DFT (PBEsol) run on ScLiAs2O7 (C2, #5), ε_[100] = +1.2%, uniaxial finished: cell parameter a = 6.847 Å, b-axis length = 8.568 Å, length of lattice vector c = 4.863 Å, calculated density = 3.763 g/cc, average nearest-neighbour interatomic distance = 1.764 Å, smallest first-neighbour distance of lithium = 2.096 Å [expt.: ScLiAs2O7 (C2): a = 6.79, b = 8.532, c = 4.845 Å (single crystal, 293 K, single-crystal X-ray diffraction, on the paper's own axes)]